compound	space group	system	experiment	functional	remark	result
Mo₃W₄	No. 139	uniaxial [110] strain of +2%, laterally clamped	-	r²SCAN	-	nearest-neighbor distance averaged over all atoms 2.739 Å; minimum first-shell distance around W 2.739 Å; longest W–neighbour distance in the first coordination sphere 2.780 Å
ZrVS2Se2	P-6m2	on the lattice of MoVS2Se2	-	GGA-PBEsol	-	calculated Eg 0.00 eV
ordered CsK₀.₅Rb₀.₅Te₃	No. 8	-	-	HSE06	-	calculated lowest direct bandgap 1.445 eV
Co₂Hf₂InIr₂Zn	No. 115	-	-	PBEsol+SOC	-	net magnetization 0.14 Bohr magnetons per atom
ZnGeIn2O5	P3m1	-	-	r²SCAN+rVV10	doubtful	direction-averaged hole mass mh (harmonic mean) 1.644 m_0
Al₆IrNi₄Pt	No. 107	-	-	GGA-PBEsol	-	near-Fermi-level density of states (DOS, window half-width ≈ 0.4 eV) 0.431 states/eV per atom; isotropic shear modulus μ (Hill approximation) 63.53 GPa; Hill Young's modulus EH 171.3 GPa; elastic stiffness c11 317.1 GPa; elastic stiffness c12 78.14 GPa; elastic stiffness c13 166.1 GPa
C₂H₈AtN	No. 12	-	-	PET-MAD-S 1.6+D3(BJ) (machine-learned potential)	doubtful: it relaxed to a cell whose proportions differ from the given one's by over 8%	bulk modulus K 9 GPa
B₂CoFe	No. 26	-	-	AM05	-	spin polarisation near the Fermi level -64.88 %; maximum local spin moment 0.993 Bohr magnetons
Ga2CrTeO8	Cmmm	+2.4% biaxial strain in the (001) plane, other dimensions held	-	HSE06	-	maximum local spin moment 2.152 Bohr magnetons
CaGa₆Ir	No. 123	-	-	MACE-MPA-0 (machine-learned potential)	-	isotropic shear modulus μ (Hill approximation) 27.58 GPa; Hill Young's modulus EH 72.77 GPa; elastic stiffness c11 96.09 GPa; elastic stiffness c12 39.55 GPa; elastic stiffness c13 57.12 GPa; elastic stiffness c33 112.4 GPa
Cs₂F₆Si	No. 225	-	volume 19.52 Å³/atom (diffraction)	GGA-PBEsol	-	mean atomic volume 19.3 Å³/atom
CO₃Pb	No. 59	-	-	GGA-PBEsol	doubtful	direction-averaged hole mass mh (harmonic mean) 2.700 m_0
CrMn₃Mo₄	No. 123	-	-	PET-OMat-S (machine-learned potential)	without LO-TO splitting	highest Γ-point phonon frequency 242 cm-1
ordered Mg₀.₂₅Zn₀.₇₅S₀.₅Se₀.₅	No. 25	with the lattice vectors of CdZn₃S₂Se₂	-	r²SCAN	-	isotropic shear modulus μ (Hill approximation) 28.07 GPa; Hill Young's modulus EH 72.77 GPa; ν_VRH 0.296; longitudinal sound speed in the polycrystalline material 4.872 km s⁻¹; aggregate shear-wave velocity VS 2.621 km s⁻¹
Cr₂NbO₈Ti	No. 21	under an applied pressure of 1.5 GPa	-	vdW-DF-cx	-	net magnetization 0.42 Bohr magnetons per atom
La3CuZrS7	P63	+2.4% biaxial strain in the (10-10) plane	-	HSE06	-	calculated Eg 2.82 eV